DFT results

Crystal & System & Theory & Volume [Å³ per atom] & experiment \\
\hline
rock-salt ScP & at 4 GPa & PBE & 18.1 & ScP (Fm-3m) at ambient pressure: volume 18.74 Å³/atom (diffraction) \\